DFT results

Sn3Zn2SeSTe3 (Cm), in the Pb3Zn2SeSTe3 lattice by HSE06 => average nearest-neighbor distance 2.638 angstrom, mean first-shell distance at the Sn site 3.075 angstrom
BaZn2Al2 (P4/mmm) by PBEsol => average volume per atom 21.5 Å^3/atom
Cd2Zn4S3Se3 (P3m1) by PBEsol (remark: without LO-TO splitting) => ω_max(Γ) 320 cm-1
Sr4YSc7O16 (Pm) by PBEsol => effective mass of electrons 0.82 mₑ
TiTa3N4 (P-6m2) by r2SCAN-L => density of electronic states g(E) within roughly 0.2 eV on either side of the Fermi level 0.461 states/eV per atom
HfHgSe2 (P3m1) by PET-OMat-S (machine-learned potential) => average volume per atom 32.0 Å^3/atom
Mg2AgGaSe4 (I-42m) by SevenNet-0+D3(BJ) (machine-learned potential) => formation energy per atom -0.81 eV/atom
ordered Mg0.6Zn0.4Se (I-4m2) by PBEsol => average volume per atom 24.6 Å^3/atom
Heusler ZrNi2Sn by r²SCAN => average volume per atom 15.4 Å^3/atom; vs experimental value: volume 15.45 Å³/atom (diffraction)
InAl2BSb4 (R3m) by HSE06 (remark: doubtful: it includes the strain energy of another functional's geometry) => formation energy per atom 0.07 eV/atom
SnSe2 (I-42d), -4.5% uniaxial strain along [110] by PET-OMat-S (machine-learned potential) => average volume per atom 33.4 Å^3/atom; vs experimental value: unstrained SnSe2 (P-3m1): volume 25.74 Å³/atom (diffraction)
LuH2Br (R-3m) by optB88-vdW => average volume per atom 14.6 Å^3/atom
A15 V3Si (Pm-3n), uniaxially strained by -2% along [110] by r2SCAN+D3(BJ)-ATM => density of electronic states g(E) within roughly 0.2 eV on either side of the Fermi level 1.296 states/eV per atom, strain energy per atom 0.710 meV/atom, uniaxial stress σ (positive in tension) -2.352 GPa
Ti3VC3N (Amm2) by PBEsol => electron-phonon resistivity at 300 K 21.9 μΩ cm
K2TlCl3 (Immm) by PBEsol => Hill-averaged shear modulus GH 9.17 GPa, Hill-averaged Young's modulus 23.87 GPa, polycrystalline Poisson's ratio ν (Hill average) 0.301, longitudinal wave velocity of the polycrystalline aggregate 3.040 km s⁻¹, aggregate shear-wave velocity VS 1.622 km s⁻¹
Au2CdSiSeTe3 (Cm) by r2SCAN+rVV10+SOC => average volume per atom 28.6 Å^3/atom
In6PSb5 (Pmm2) by mBEEF => theoretical VBM–CBM gap 0.00 eV
WCu2Ni (P4/mmm), on the lattice of WRu2Ni by PBEsol (remark: without LO-TO splitting) => ω_max(Γ) 200 cm-1
Ru2Al (P-3m1), in the Cu2Al lattice by HSE06 => theoretical VBM–CBM gap 0.00 eV
KNbSe3 (Amm2) by PBEsol => formation energy per atom -0.79 eV/atom
delafossite LaCuO2 (R-3m) by HSE06 => theoretical VBM–CBM gap 3.87 eV
Ni2AgCuIn2 (P3m1), -3% equibiaxial strain in (11-20) by HSE06 (remark: doubtful) => strain energy per atom 16.89 meV/atom
PtRh4Au4 (I4/mmm) by r²SCAN => spin polarisation near the Fermi level -34.88 %, max. Γ phonon freq. (computed cell) 184.3 cm-1, max. atomic spin moment ms 0.975 μ_B, ΔE_mix vs. I4/mmm Pt5Au4 and I4/mmm Rh5Au4 -21.50 meV/atom
ordered V3Ge0.5Si0.5 (Pm-3) by r²SCAN => average volume per atom 13.0 Å^3/atom